First-principles data

| Compound | Symmetry | System | measured | Method | Result |
|---|---|---|---|---|---|
| MoPd3 | I4/mmm, no. 139 | - | - | PBEsol | lowest optical phonon at the zone centre (negative if imaginary) 145.8 cm⁻¹; resistivity from phonons at 300 K (in the basal plane) 11.50 μΩ cm; resistivity from phonons at 300 K (along c) 36.15 μΩ cm; electron-phonon coupling constant λ 0.294; electrons' mean free path at 300 K 7.383 nm |
| ZrSiC2 | P3m1 | -1.2% uniaxial strain along [11-20] | - | HSE06@PBE | calculated band gap 1.47 eV |
| SnSiO4 | I-4, no. 82 | at the lattice parameters of GeSiO4 | - | LDA | hole mass (harmonic mean over directions) 2.763 m_e |
| C15 TaV2 | Fd-3m, no. 227 | 4 GPa | TaV2 (Fd-3m) at ambient pressure: volume = 15.29 Å³/atom (diffraction) | SevenNet-l3i5 (machine-learned potential) | volume 14.9 Å³/atom |
| KYS2 | R-3m, no. 166 | 2 GPa | - | PBEsol | elastic constant C33 88.58 GPa; elastic constant C44 35.55 GPa; Poisson's ratio (Hill average) 0.252; longitudinal speed of sound in a polycrystal 5.509 km/s; transverse speed of sound in a polycrystal 3.171 km/s; elastic Debye temperature 363.4 K |
| Ir3Si | Pm-3m, no. 221 | at the lattice parameters of Ni3Si | - | revPBE | calculated band gap 0.00 eV |
| In2GaP3 | P-3m1, no. 164 | - | - | PBEsol | volume 19.0 Å³/atom |
| Mo2RhPt | P4mm | on the lattice of Ru2RhPt | - | PBEsol | resistivity from phonons at 300 K (in the basal plane) 7.801 μΩ cm; resistivity from phonons at 300 K (along c) 16.56 μΩ cm; electron-phonon coupling constant λ 0.357; electrons' mean free path at 300 K 11.10 nm |